First-principles data

Zn3F2Br4 [I4/mmm] | PET-MAD-S 1.6 (machine-learned potential) | formation energy: -1.44 eV/atom
perovskite BaZrS3 [Pnma] | mBJ | theoretical widest gap near the Fermi level: 1.548 eV | theoretical gap between filled and empty levels: 1.548 eV [observed: band gap = 1.78 eV (powder, diffuse reflectance)]
HgZn₃Se₂Te₂ [Pmm2, orthorhombic], Zn_Hg×, vs. pure elements, 32 atoms/cell | PBEsol | formation energy: -0.73 eV
Ta₂PdS₆ [C2/m, monoclinic] | PBE+D3(BJ) | lattice constant a: 11.58 Å | lattice constant b: 3.247 Å | lattice constant c: 9.843 Å [observed: a = 11.787, b = 3.272, c = 9.971 Å (diffraction, on the paper's own axes)]
Pb3ZrTiSnO9 [Pm] | LAK | theoretical band gap: 3.16 eV
HfMoN2 [P-6m2], neutral Mo vacancy, 36-atom cell, from the pure elements | revPBE (remark: doubtful: it includes the strain energy of another functional's geometry) | formation energy: -1.02 eV
(112̄0) CdHgZnSe₃ surface [P3m1, trigonal], 8.6 Å slab | PBEsol (remark: doubtful: it includes the strain energy of another functional's geometry) | surface energy: 0.32 J/m2
(112̄0) ordered Mg₀.₅Zn₀.₅Se surface [P3m1, trigonal], 6.2 Å slab | HSE06@PBE | theoretical band gap: 3.27 eV
Hg5Se4Te [I-4m2], (100) surface, 8.8 Å film | HSE06 | theoretical smallest direct gap: 1.190 eV
(110) rutile hafnium dioxide surface, 10.4 Å slab | r2SCAN | ionization potential: 7.20 eV
(110) δ′-dititanium nitride surface [I4₁/amd, tetragonal], 7.3 Å slab | PBE | density of states within about 0.2 eV of the Fermi level: 0.934 states/eV per atom
TiTaSi4 [F222], neutral Ti-on-Ta antisite, 36-atom cell, from the pure elements | PET-OMat-S (machine-learned potential) | formation energy: -0.22 eV
(101̄0) wurtzite indium(III) phosphide surface, 10.9 Å slab | PBE | ionization potential: 5.16 eV [observed: InP (F-43m): ionisation energy = 5.7 eV (photoemission threshold)]
C [R-3m], sheet, 5 layers | PBE+D2 | work function: 4.29 eV [observed: C (graphene, P63/mmc): work function = 4.6 eV (monolayer)]
NbVN₂ [P3m1, trigonal] | PET-MAD-S 1.6 (machine-learned potential) | bulk modulus: 226 GPa
IrInBi [F-43m], (110) surface, 9.1 Å film | r2SCAN | work function: 4.38 eV